At the PBE level, Nb6Cr4Fe7C5 (C2/m) shows a maximum spin magnetic moment on a single atom of 1.640 μ_B.
According to r2SCAN, La2CoVO6 (P21/c) has a maximum spin magnetic moment on a single atom of 2.640 μ_B.
According to LDA, GaFeO3 (R-3) (-4.5% uniaxial strain along [1-100]) has a maximum spin magnetic moment on a single atom of 4.006 μ_B. Experiment gives unstrained GaFeO3 (Pna21) an ordered moment of 4.5 μB (for Fe, Fe2 site).
According to AM05, La2CoTiO6 (P4/mmm) (remark: doubtful) has a maximum spin magnetic moment on a single atom of 0.510 μ_B. As measured, La2CoTiO6 (P21/c) has an ordered moment of 2.88 μB (for Co, 1.5 K, neutron powder diffraction).
At the HSE06 level, HfTa2TiO8 (Cmmm) shows a maximum spin magnetic moment on a single atom of 0.886 μ_B.
According to PBE+U, La4MnOS6 (P63mc) (remark: not the ground state) has a maximum spin magnetic moment on a single atom of 4.493 μ_B.
According to PBE+rVV10L, LiLa2RuO6 (P21/c) (-1.5% biaxial strain in the (010) plane) has a maximum spin magnetic moment on a single atom of 1.901 μ_B. In the lab, unstrained LiLa2RuO6 (P21/c) shows an ordered moment of 2.2 μB (for Ru, give or take 0.2, by neutron diffraction).
According to PBE+U, Ni2NbAsO7 (Cm) has a maximum spin magnetic moment on a single atom of 1.800 μ_B.